DFT results

ZrTaAg (space group P4/nmm, tetragonal); EAM (force field); volume: 20 Å³/atom
ScTi₂Co₃ (space group P4/mmm, tetragonal); SevenNet-0 (machine-learned potential); volume: 14 Å³/atom
1T-PdSe2 (space group P-3m1); r2SCAN+D3(BJ); volume: 20 Å³/atom; vs measured: PdSe2 (Pbca): volume = 21.20 Å³/atom (diffraction)
Hf₄Zr₂S₃ (space group P1̄, triclinic); PET-MAD-S 1.6 (machine-learned potential); volume: 20 Å³/atom
ordered Ta₂Ga₀.₅Al₀.₅C (space group P6̄m2, hexagonal); r2SCAN+D3(BJ)-ATM; volume: 14 Å³/atom
ordered TiMn₄Al₀.₂₅Ga₀.₇₅ (space group P4̄3m, cubic); PBEsol; volume: 12 Å³/atom
Ti6NbVCo8 (space group I4/mmm); PBEsol; volume: 13 Å³/atom
TaRh3 (space group P63/mmc); rVV10; volume: 15 Å³/atom; vs measured: TaRh3 (Pm-3m): volume = 14.38 Å³/atom (diffraction)
RhNiP (space group P6̄2m, hexagonal); r2SCAN+rVV10; volume: 12 Å³/atom
ordered Hg₀.₂Mg₀.₁Zn₀.₇Se₀.₂Te₀.₈ (space group Cm, monoclinic); PET-OMat-S (machine-learned potential); volume: 30 Å³/atom
Zr₈CuNiGa₂ (space group P422, tetragonal); r2SCAN+rVV10; volume: 19 Å³/atom
Cd₅HgS₅Se (space group Pm, monoclinic); PET-OMAD-S (machine-learned potential); volume: 25 Å³/atom
Ga₂Sn₄BiAs (space group I4̄, tetragonal); HSE06; volume: 31 Å³/atom
NaMg₂AlSe₄ (space group I4̄2m, tetragonal); r2SCAN; volume: 26 Å³/atom
Ca₂Pd₂In (space group C2/c, monoclinic); PBEsol; volume: 22 Å³/atom
La₃AgAl₃Ge₂ (space group P6̄2m, hexagonal); PBEsol; volume: 23 Å³/atom
SrCu₂Se₂ (space group P3̄m1, trigonal); HSE06; volume: 21 Å³/atom
ZnCd3Hg4Te8 (space group Cm); Stillinger-Weber (force field); volume: 33 Å³/atom
In₂AlN₃ (space group I4̄m2, tetragonal); PET-MAD-S 1.6 (machine-learned potential); volume: 14 Å³/atom
LiAlSe2 (space group I-42d); PET-MAD-S 1.6 (machine-learned potential); volume: 23 Å³/atom
FeIrPt₆ (space group I4/mmm, tetragonal); PBEsol; volume: 15 Å³/atom
La₄B₂O₅ (space group C2/m, monoclinic); PBEsol; volume: 14 Å³/atom
rock-salt ZrN; r2SCAN; volume: 12 Å³/atom; vs measured: volume = 11.99 Å³/atom (diffraction)
NaCuS (space group Cmcm); r2SCAN; volume: 18 Å³/atom
HgZn₂S₃ (space group R3m, rhombohedral); Stillinger-Weber (force field); volume: 21 Å³/atom
Ru₃Pt₂Ni (space group P3m1, trigonal); r2SCAN; volume: 14 Å³/atom
GaBAl₃N₅ (space group Cm, monoclinic); MS-B86bl; volume: 10 Å³/atom
NaAgGa₂Te₄ (space group I4̄2m, tetragonal); r2SCAN; volume: 32 Å³/atom
Y₈FeGa₂ (space group C2/m, monoclinic); r2SCAN; volume: 26 Å³/atom
V₄Co₅ (space group I4/mmm, tetragonal); PBEsol; volume: 11 Å³/atom
Fe₇Co (space group P6̄m2, hexagonal); PBEsol; volume: 10 Å³/atom
Al2GaS3 (space group C2/m); PET-OMAD-S+D3(BJ) (machine-learned potential); volume: 20 Å³/atom